* RbAu5 in P6/mmm, +5.4% shear strain between [1-100] and [11-20]: r²SCAN calculated band gap E_g 0.0 eV
* Sn2GeSiO8 in Pm, +1.5% biaxial strain in the (001) plane: GW (G0W0@PBE) calculated band gap E_g 3.1 eV
* LiCu in R-3m: GGA-PBEsol calculated band gap E_g 0.0 eV
* InYO3 in P3m1: HSE06@PBE calculated band gap E_g 3.5 eV; vs experimental value: InYO3 (P63cm): band gap = 3.8 eV (powder, diffuse reflectance edge)
* Cu2InAlO4 in P-3m1: HSE calculated band gap E_g 2.1 eV
* Ta3VSe10 in Cm: GGA-PBEsol calculated band gap E_g 0.0 eV
* Hf2SnGeO8 in Cm: PBEsol+U calculated band gap E_g 2.4 eV
* Ni3In2Sb2 in C2/m: GGA-PBEsol calculated band gap E_g 0.0 eV
* Ni3Pt in R-3m: GGA-PBEsol calculated band gap E_g 0.0 eV
* alpha-berlinite (AlPO4), at 5 GPa: HSE calculated band gap E_g 7.8 eV; vs experimental value: AlPO4 (phase not stated) at ambient pressure: optical gap = 8.1 eV
* MgCdAl4O8 in F-43m: HSE06@PBE calculated band gap E_g 5.3 eV
* PtTe in P63/mmc: HSEsol calculated band gap E_g 0.0 eV; vs experimental value: PtTe (orthorhombic): band gap = 0 eV (a metal, no gap)
* Ga2AlN3 in P3m1: PBE+D4 calculated band gap E_g 2.3 eV; vs experimental value: Ga2AlN3 (alloy, P63mc): band gap = 4.09 eV (film, photoluminescence peak)
* TiNbRu4NiAl3 in Amm2: GGA-PBEsol calculated band gap E_g 0.0 eV
* CoAg in Cmmm, on the lattice of CoCu: GGA-PBEsol calculated band gap E_g 0.0 eV
* GaAlAs2 in P3m1: GLLB-SC calculated band gap E_g 1.5 eV
* BiAlSe3 in R-3c: LDA calculated band gap E_g 0.0 eV
* Fe2CoPtB2 in Pma2: GGA-PBEsol calculated band gap E_g 0.0 eV
* GaIn5N6 in P3m1: RPBE+D3 calculated band gap E_g 0.0 eV
* SnSi5Ge6 in Pmm2: HSE (remark: doubtful: the step to a band edge, which was taken from another method's bands, may not hold here) calculated band gap E_g 0.8 eV
* Pb5SSeTe3 in I4mm, +1.6% uniaxial strain along [001], other dimensions held: LDA calculated band gap E_g 0.3 eV
* Pb2SnTiO6 in Pmm2, +2.25% shear strain between [100] and [010]: GW (G0W0@PBEsol) calculated band gap E_g 3.3 eV
* PtOSe in P3m1: HSE06+SOC calculated band gap E_g 0.5 eV
* GeSSe, ultrathin sheet, on the lattice of SnSSe: LDA calculated band gap E_g 0.2 eV
* HfNiGe2Si2 in F222, on the lattice of TiNiGe2Si2: r²SCAN calculated band gap E_g 0.0 eV
* Cd3SeTe2 in P3m1, -3.6% uniaxial strain along [0001]: HSE06@PBE calculated band gap E_g 1.2 eV
* marcasite-type FeSe2 in Pnnm: GW (G0W0@PBE) (remark: doubtful) calculated band gap E_g 0.6 eV; vs experimental value: band gap = 0.9 eV
* PtNi3GeSi3 in Pm: r²SCAN calculated band gap E_g 0.0 eV
* WO3 in P4/nmm, -1.5% biaxial strain in the (100) plane, other dimensions held: GGA-PBEsol calculated band gap E_g 0.6 eV; vs experimental value: WO3 (P21/c): band gap = 2.8 eV (n-type)
* delafossite AuAlO2 in R-3m: HSE calculated band gap E_g 1.7 eV
* GeSi3 in P3m1, +0.8% uniaxial strain along [0001]: GW (G0W0@PBE) calculated band gap E_g 0.9 eV
* La2O2Se in P-3m1: GGA-PBEsol calculated band gap E_g 2.3 eV